Calculated properties

monoclinic ordered Sn0.4Si0.6 in C2/m, #12 (applied [001]–[010] shear of +2.4%) was studied in DFT-LDA, where its energy relative to the unstrained structure equals 2.420 meV atom⁻¹ and its shear stress equals 1.334 GPa.

Within GGA-PBE, Ti2V2GeSi in P4mm is found to have an atomic volume of 14.9 Å³/atom.

When ZnSnAs2 (I-42d) is measured, the volume is 25.04 Å³/atom (diffraction). chalcopyrite ZnSnAs2 in I-42d was studied in GGA-PBEsol, where its atomic volume equals 25.1 Å³/atom.

Within MACE-MPA-0 (machine-learned potential), cubic MgO8PbPt6 in Pm-3, #200 is found to have a formation enthalpy of -0.84 eV/atom.

Within GGA-PBE, trigonal NiRu2 in P-3m1, #164 is found to have a DOS near EF (about ±0.2 eV) of 1.390 states/eV per atom.

Within GGA-PBEsol, monoclinic InN7Sc5Y in Cm, #8 (+2% (001) biaxial strain) is found to have an atomic volume of 12.1 Å³/atom.

Within PBE+D3(BJ), HfPtS4 in P2/m (-0.75% biaxial strain in the (100) plane) (remark: without LO-TO splitting) is found to have an ω_max(Γ) of 350 cm⁻¹.

Within PET-OMat-S+D3(BJ) (machine-learned potential), Mg2ZnCl6 in C2/m is found to have a formation enthalpy of -1.88 eV/atom.

Within GGA-PBEsol, hexagonal AsCl2CsSr2 in P-6m2, #187 is found to have a hole effective mass mh* harmonically averaged over directions of 0.687 m0.

Within GGA-PBEsol, Au4AgIn2Sn in Pmm2 is found to have an atomic volume of 19.9 Å³/atom.

Within GGA-PBE, rhombohedral ordered Hg0.2Zn0.8S in R3m, #160 (applied [0001]–[11-20] shear of +3.6%) is found to have an electron effective mass m* of 0.14 m0.

monoclinic SeTeW in Cm, #8 was studied in rVV10, where its electron effective mass m* equals 0.59 m0.